Calculated properties

r²SCAN predicts that VCr4Al2C3 [R-3m] (ISPIN = 1) has a V/N of 10.6 Å³ per atom.
r²SCAN gives Mn2NiAuSb2 [I-42d] a V/N of 19.5 Å³ per atom.
PBE predicts that manganese(II) molybdate (MnMoO4) [F-43m] has a V/N of 27.1 Å³ per atom. Experiment gives MnMoO4 (C2/m) a volume of 14.23 Å³/atom (diffraction).
r²SCAN+rVV10 gives Ca2ThTe4 [C2/m] a V/N of 36.2 Å³ per atom.
r²SCAN predicts that TaON [Pnma] has a V/N of 9.4 Å³ per atom. In the lab, TaON (P21/c) shows a volume of 10.66 Å³/atom (diffraction).
r²SCAN predicts that ThNbO4F [Pnma] has a V/N of 16.9 Å³ per atom.
r²SCAN gives Lu2Co15Cu2 [R-3m] a V/N of 12.5 Å³ per atom.
PBEsol predicts that barium rhodate (BaRhO3) [Pm-3m] has a V/N of 12.7 Å³ per atom. When BaRhO3 (P63/mmc) is measured, the volume is 13.78 Å³/atom (diffraction).
r²SCAN predicts that ThIrIn [Pnma] has a V/N of 22.7 Å³ per atom.
HSEsol predicts that Sr2ZnO2Br2 [P2_1/m] has a V/N of 24.9 Å³ per atom.
r²SCAN+rVV10 predicts that zinc rhodate (ZnRh2O4) [Fd-3m] has a V/N of 10.9 Å³ per atom. Experimentally, it has a volume of 11.12 Å³/atom (diffraction).
r²SCAN predicts that NiCoO(PO4) [C2/c] has a V/N of 10.6 Å³ per atom.
r²SCAN gives CsAsF6 [R-3m] a V/N of 17.5 Å³ per atom.
r²SCAN+rVV10 gives SrAl2Se4 [I-4] a V/N of 27.1 Å³ per atom.
PBE predicts that rhombohedral lanthanum tungsten nitride has a V/N of 13.1 Å³ per atom.
PBE gives U2ZrB4H2 [R-3m] a V/N of 10.5 Å³ per atom.
r²SCAN predicts that AgNO3 [P21/m] has a V/N of 12.9 Å³ per atom. As measured, AgNO3 (Pbca) has a volume of 12.97 Å³/atom (diffraction).
r²SCAN gives MnFeIr4 [Pmmm] a V/N of 13.7 Å³ per atom.
r²SCAN predicts that Rb2ScF5 [P4/mmm] has a V/N of 20.3 Å³ per atom.
r²SCAN+rVV10 gives CsCu2IBr2 [P2_1/m] a V/N of 29.7 Å³ per atom.
PBE gives Na4Si2As2O3 [P321] a V/N of 19.1 Å³ per atom.
r²SCAN predicts that palladium(IV) fluoride (PdF4) [I-4] has a V/N of 14.1 Å³ per atom. Experimentally, PdF4 (Fdd2) has a volume of 12.57 Å³/atom (diffraction).
r²SCAN gives CuAu3S2 [C2/c] a V/N of 22.3 Å³ per atom.
r²SCAN+rVV10 predicts that BaCu2S2 [C2/m] has a V/N of 25.2 Å³ per atom. In experiments on BaCu2S2 (Pnma), the volume is 19.67 Å³/atom (diffraction).